At the PBEsol level, BaAl2Hf2O8 (P-3) shows a bulk modulus of 73 GPa.
According to PBEsol, CaMn2P2 (I4/mmm) ((001) in-plane biaxial strain of +0.5%) has a net moment of 0.4 μB per atom.
At the HSE06 level, LuLi6Se8 (Fm-3m) shows a density of states within about 0.4 eV of the Fermi level of 0.716 states/eV per atom.
According to MACE-MPA-0 (machine-learned potential), Ag12Al5Sn (P-62m) has a shear modulus (Hill average) of 27.25 GPa, a Young's modulus (Hill average) of 73.71 GPa, an elastic constant C11 of 130.5 GPa, an elastic constant C12 of 70.23 GPa, an elastic constant C13 of 56.81 GPa and an elastic constant C33 of 123.0 GPa.
At the PBEsol+D3(BJ) level, CdSiSbAs (I212121) (remark: doubtful: the gap is so narrow that the bands may be crossed or inverted) shows a calculated band gap of 0.1 eV.
According to PBEsol, Ba3In2O6 (I4/mmm) (uniaxial strain ε = -0.75% along [100]) has a volume of 17 Å³ per atom. Measurements on unstrained Ba3In2O6 (I4/mmm) find a volume of 17.29 Å³/atom (diffraction).
At the HSE12s level, La4AsTe3 (Cmmm) shows a volume of 33 Å³ per atom.
At the PBEsol+DMFT level, Sm2YMn4Sn4 (Immm) shows a largest lasting moment of a d shell in the paramagnet of 3.443 μB and a largest instantaneous moment of a d shell of 3.602 μB.